AgFeCl5 [C2/c] | HSE06 | calculated smallest direct gap: 1.02 eV | calculated SOC-corrected band gap: 1.00 eV
tetragonal ordered ZnSn0.5Si0.5P2 [I-4] | r2SCAN | calculated smallest direct gap: 1.77 eV
tetragonal Co1 O4 Pr1 Sr1 [I4mm] | HSE06 (remark: 4f levels left out) | calculated smallest direct gap: 3.00 eV
monoclinic As1 Sb3 Te6 [P21/m] | HSE06 | calculated smallest direct gap: 0.47 eV | calculated SOC-corrected band gap: 0.28 eV
tetragonal Cu2 O2 Sr1 [I41/amd] | HSE06 | calculated smallest direct gap: 3.23 eV | calculated SOC-corrected band gap: 3.17 eV | ρ_calc: 5.54 g/cm3 | energy above the convex hull of competing phases: -8 meV per atom [measured: band gap 3.3 eV, band gap 3.3 eV (tetragonal, direct), density 5.51 g/cm³ (single crystal, direct density measurement)]
orthorhombic As1 P1 Si1 Zn1 [I212121] | HSE06 | calculated smallest direct gap: 1.84 eV | calculated SOC-corrected band gap: 1.75 eV
monoclinic Ag1 Ni1 O6 Pd2 [C2/m] | r2SCAN | calculated smallest direct gap: 0.58 eV | calculated SOC-corrected band gap: 0.44 eV
Tl3P11 [Cm] | HSEsol | calculated smallest direct gap: 1.10 eV | ρ_calc: 4.76 g/cm3
orthorhombic Cu2 Ge1 S2 Te1 [Imm2] | r²SCAN+rVV10 | calculated smallest direct gap: 0.51 eV
Ho2S3 [Pnma] | HSE06+D3 (remark: 4f levels left out) | calculated smallest direct gap: 1.17 eV [measured: Ho2S3 (monoclinic, P21/m): band gap 2.58 eV]
orthorhombic Be1 Cs1 Dy1 Te3 [Cmcm] | HSE06 (remark: 4f levels left out) | calculated smallest direct gap: 2.11 eV
AsSe2 [C2] | HSE06 | calculated smallest direct gap: 1.89 eV | calculated SOC-corrected band gap: 1.73 eV
TlAgS [Pnma] | r²SCAN+rVV10 | calculated smallest direct gap: 1.01 eV
NaTaN2 [I-42d] | HSE06 | calculated smallest direct gap: 3.87 eV
rhombohedral Mo1 O12 Sc6 [R-3] | r2SCAN | calculated smallest direct gap: 2.92 eV
hexagonal Ca1 Ga2 P2 [P63/mmc] | HSE06 | calculated smallest direct gap: 1.65 eV
tetragonal In2 P4 Sn1 Zn1 [I-42m] | HSE06 | calculated smallest direct gap: 1.46 eV
Cs2HgTe [Fm-3m] | HSE06 | calculated smallest direct gap: 2.69 eV
orthorhombic Ag1 Ca2 Co1 N2 [Pmmm] | HSE06 | calculated smallest direct gap: 1.05 eV
monoclinic Ca2 O8 Zr3 [C2/m] | r2SCAN | calculated smallest direct gap: 4.43 eV
triclinic B2 O6 Pb3 [P-1] | HSE06 | calculated smallest direct gap: 3.21 eV | calculated SOC-corrected band gap: 3.05 eV
Ca2AlF7 [Pnma] | HSE06 | calculated smallest direct gap: 9.67 eV
orthorhombic Ba1 Dy2 O4 [Pnma] | r²SCAN0 (remark: 4f levels left out) | calculated smallest direct gap: 5.85 eV
tetragonal Mn1 Te2 Zn1 [P-4m2] | HSE06 | calculated smallest direct gap: 2.60 eV | calculated SOC-corrected band gap: 2.40 eV [measured: Mn1 Te2 Zn1 (alloy, F-43m): optical gap 2.0 eV (UV-vis-NIR absorption edge)]
orthorhombic Hg1 Te3 Zn2 [Imm2] | HSE06 | calculated smallest direct gap: 1.28 eV | ρ_calc: 6.39 g/cm3 | energy above the convex hull of competing phases: 6 meV per atom
orthorhombic Ca1 O6 Sr2 W1 [Pmmn] | r²SCANh | calculated smallest direct gap: 4.17 eV | calculated SOC-corrected band gap: 4.13 eV | ρ_calc: 5.81 g/cm3 | energy above the convex hull of competing phases: 65 meV per atom [measured: Ca1 O6 Sr2 W1 (P21/c): band gap 3.6 eV (powder, diffuse reflectance); Ca1 O6 Sr2 W1 (double perovskite, P21/c): band gap 3.51 eV (powder, optical gap quoted from earlier work)]
monoclinic AgP2 (silver diphosphide) [P21/c] | HSE06 | calculated smallest direct gap: 1.36 eV
ZrOTe [P4/nmm] | HSE06 | calculated smallest direct gap: 1.60 eV | ρ_calc: 6.19 g/cm3 | energy above the convex hull of competing phases: 34 meV per atom
HfGeTe4 [Cmc21] | HSE06+D3 | calculated smallest direct gap: 0.66 eV | ρ_calc: 7.75 g/cm3 | energy above the convex hull of competing phases: -20 meV per atom [measured: density 7.35 g/cm³ (orthorhombic, 113 K, X-ray density)]
orthorhombic In2 O6 Sn1 Zn1 [Ibca] | HSE06 | calculated smallest direct gap: 2.65 eV | calculated SOC-corrected band gap: 2.65 eV
BaGeTeO6 [P312] | HSE06 | calculated smallest direct gap: 5.25 eV
cubic CaO2 (calcium dioxide) [Pa-3] | r2SCAN | calculated smallest direct gap: 4.09 eV